Simulation summary

delafossite CuInO2 (R-3m) by PW91 (remark: without LO-TO splitting) -> top optical phonon 630 cm-1; vs measured: highest zone-centre phonon = 678 cm⁻¹ (3-layer polytype, powder, Raman)
cubic CdCo3O4 (Pm-3m, no. 221) by revPBE (remark: not the ground state; without LO-TO splitting) -> top optical phonon 535 cm-1
trigonal InGaSb2 (P3m1, no. 156), +2% biaxial strain in the (0001) plane, other dimensions held by PET-OMat-S+D3(BJ) (machine-learned potential) (remark: without LO-TO splitting) -> top optical phonon 192 cm-1
rhombohedral Al2NP (R3m, no. 160), -0.5% uniaxial strain along [11-20] by PBE+D3 (remark: without LO-TO splitting) -> top optical phonon 639 cm-1
zinc-blende GaN (F-43m, no. 216) by BLYP (remark: without LO-TO splitting) -> top optical phonon 497 cm-1; vs measured: highest zone-centre phonon = 552 cm⁻¹
rhombohedral LaAl2GaO6 (R3, no. 146), on the lattice of InAl2GaO6 by MACE-MPA-0 (machine-learned potential) (remark: without LO-TO splitting) -> top optical phonon 790 cm-1
trigonal Ti3Mo3C2O4 (P-3m1, no. 164) by PET-OMAD-S (machine-learned potential) (remark: without LO-TO splitting) -> top optical phonon 688 cm-1
tetragonal Pb2BiNbO6 (P4/mmm, no. 123) by MACE-MPA-0 (machine-learned potential) (remark: without LO-TO splitting) -> top optical phonon 690 cm-1
MoS2, free-standing 2D crystal, +1.2% biaxial strain in its plane by PBE (remark: without LO-TO splitting) -> top optical phonon 453 cm-1
tetragonal KGaF4 (I-4m2, no. 119) by PBE (remark: without LO-TO splitting) -> top optical phonon 590 cm-1
IrAu3N (Pm-3m) by SevenNet-0 (machine-learned potential) (remark: without LO-TO splitting) -> top optical phonon 235 cm-1
rhombohedral Al4P3As (R3m, no. 160) by PET-OMAD-S (machine-learned potential) (remark: without LO-TO splitting) -> top optical phonon 450 cm-1
Y2LuScO6 (P3m1) by SevenNet-0 (machine-learned potential) (remark: without LO-TO splitting) -> top optical phonon 574 cm-1
cubic Al4SbP3 (P-43m, no. 215), -1% uniaxial strain along [001] by GFN1-xTB (tight binding) (remark: without LO-TO splitting) -> top optical phonon 386 cm-1
rock-salt CdS (Fm-3m, no. 225) by MACE-MPA-0 (machine-learned potential) (remark: without LO-TO splitting) -> top optical phonon 123 cm-1; vs measured: CdS (F-43m): highest zone-centre phonon = 246 cm⁻¹ (film, 4.1 nm, 100 K, in situ resonant Raman)
hexagonal WMoSe4 (P-6m2, no. 187), -2% biaxial strain in the (0001) plane by rev-vdW-DF2 (remark: without LO-TO splitting) -> top optical phonon 348 cm-1
rhombohedral Sb2Te3 (R-3m, no. 166), -1% biaxial strain in the (0001) plane by PBE+D3(BJ) (remark: without LO-TO splitting) -> top optical phonon 171 cm-1; vs measured: unstrained Sb2Te3 (R-3m): highest zone-centre phonon = 166.4 cm⁻¹ (Raman)
γ-MoC by PBE (remark: without LO-TO splitting) -> top optical phonon 596 cm-1
trigonal Al2AsSb (P3m1, no. 156) by PBE (remark: without LO-TO splitting) -> top optical phonon 347 cm-1
hexagonal WPF (P-6m2, no. 187) by LDA (remark: without LO-TO splitting) -> top optical phonon 394 cm-1
trigonal Pb2HgS2Te (P3m1, no. 156) by r2SCAN (remark: without LO-TO splitting) -> top optical phonon 229 cm-1
cubic Laves phase SrIr2 by RPBE (remark: without LO-TO splitting) -> top optical phonon 164 cm-1
monoclinic WGeSiO6 (P2, no. 3) by PET-OMat-S (machine-learned potential) (remark: without LO-TO splitting) -> top optical phonon 968 cm-1
beta-Si3N4 (P6_3/m, no. 176) by PBEsol (remark: without LO-TO splitting) -> top optical phonon 1041 cm-1; vs measured: highest zone-centre phonon = 1047 cm⁻¹ (Raman)
VF2 (P42/mnm), -0.5% biaxial strain in the (001) plane by PBE (remark: without LO-TO splitting) -> top optical phonon 461 cm-1
vacancy-ordered double perovskite Cs2SnI6, -2% uniaxial strain along [001] by PET-OMAD-S (machine-learned potential) (remark: without LO-TO splitting) -> top optical phonon 162 cm-1
rhombohedral Sn3PtS8 (R-3m, no. 166), +1.6% biaxial strain in the (0001) plane, other dimensions held by vdW-DF (remark: without LO-TO splitting) -> top optical phonon 303 cm-1
rutile HfO2 (P42/mnm) by PBEsol (remark: without LO-TO splitting) -> top optical phonon 799 cm-1; vs measured: HfO2 (monoclinic, P21/c): highest zone-centre phonon = 774 cm⁻¹ (highest Raman-active mode, Raman spectroscopy)
orthorhombic NiSi (Pmmn, no. 59), at 4 GPa by PBEsol (remark: without LO-TO splitting) -> top optical phonon 439 cm-1; vs measured: NiSi (Pnma): highest zone-centre phonon = 398 cm⁻¹ (film, Raman scattering at room temperature)
NbC (F-43m) by LDA+SOC (remark: without LO-TO splitting) -> top optical phonon 614 cm-1; vs measured: NbC (Fm-3m): zone-centre TO phonon = 17 THz (zone-centre optical mode, TO and LO not distinguished)
tetragonal Rb3MnF6 (I4/mmm, no. 139) by PET-OMat-S (machine-learned potential) (remark: without LO-TO splitting) -> top optical phonon 559 cm-1
cubic LiSrZrNbO6 (F-43m, no. 216) by PBEsol (remark: without LO-TO splitting) -> top optical phonon 900 cm-1